In experiments on Ba2PCl (R-3m), the volume is 35.15 Å³/atom (diffraction). We ran MACE-MPA-0 (machine-learned potential) on Ba2PCl (R-3m) and found that its volume is 35.8 Å³/atom.
When Hg3In (#59) is calculated with PET-OMAD-S (machine-learned potential), the volume is 24.0 Å³/atom.
When ordered PbSe0.75S0.25 (#221) is calculated with PBEsol, the volume is 29.0 Å³/atom.
When Si3N4 (P63/m) is measured, the volume is 10.42 Å³/atom (diffraction). We ran PBEsol on β-Si3N4 (P63/m) and found that its volume is 10.5 Å³/atom.
When SrTiO3 (Pm-3m) is measured, the volume is 11.91 Å³/atom (diffraction). When SrTiO3 (strontium titanium oxide) (#160) is calculated with MACE-MPA-0 (machine-learned potential), the volume is 12.4 Å³/atom.
When ordered ZrSi0.5Ge1.5 (#8) is calculated with MACE-MPA-0 (machine-learned potential), the volume is 17.8 Å³/atom.
In the lab, Sc2Si2O7 (C2/m) shows a volume of 11.47 Å³/atom (diffraction). We ran MACE-MPA-0+D3(BJ) (machine-learned potential) on thortveitite-type scandium pyrosilicate and found that its volume is 11.7 Å³/atom.
When SnSb2Se2Te2 (#160) is calculated with PET-OMat-S+D3(BJ) (machine-learned potential), the volume is 29.0 Å³/atom.
When InAlPAs (Cm) is calculated with PBEsol+D3(BJ), the volume is 23.4 Å³/atom.
We ran r²SCAN on InBN2 (#8) and found that its volume is 11.4 Å³/atom.
When TaSi3C4 (#156) is calculated with GFN1-xTB (tight binding), the volume is 11.9 Å³/atom.
In experiments on LiI (Fm-3m), the volume is 27.00 Å³/atom (diffraction). When NaCl-type lithium iodide is calculated with PBEsol, the volume is 25.7 Å³/atom.
We ran PBEsol on MgSnSi2O6 (#15) and found that its volume is 11.7 Å³/atom.
We ran PBEsol+D3(BJ) on Na2MgSeS (I212121) and found that its volume is 25.0 Å³/atom.
We ran PBE+D3(BJ) on Sb2AsPO8 (Pm) and found that its volume is 14.3 Å³/atom.
When YGa3N4 (Pm) is calculated with PET-OMat-S (machine-learned potential), the volume is 13.3 Å³/atom.
Experimentally, Na2PtH4 (I4/mmm) has a volume of 13.49 Å³/atom (diffraction). We ran LDA on Na2PtH4 (#139) and found that its volume is 12.0 Å³/atom.
When MgInAl10 (#12) is calculated with PBE, the volume is 17.8 Å³/atom.
We ran MEAM (force field) on CoPd (P-6m2) and found that its volume is 13.2 Å³/atom.
We ran r²SCAN on TaW3Mo (#42) and found that its volume is 16.2 Å³/atom.
As measured, Zr0.5Ti0.5Se2 (P2/m) has a volume of 23.13 Å³/atom (diffraction). When ordered Zr0.5Ti0.5Se2 (#65) is calculated with GFN1-xTB (tight binding) (remark: doubtful: it relaxed to a cell whose proportions differ from the given one's by over 8%), the volume is 23.3 Å³/atom.
We ran PBE on TiMo4 (#69) and found that its volume is 15.9 Å³/atom.
When ordered HgTe0.75Se0.25 (#215) is calculated with PET-OMAD-S (machine-learned potential), the volume is 33.2 Å³/atom.
Experimentally, LiGaO2 (Pna21) has a volume of 10.75 Å³/atom (diffraction). We ran SevenNet-0 (machine-learned potential) on alpha-lithium gallium oxide (#166) and found that its volume is 9.2 Å³/atom.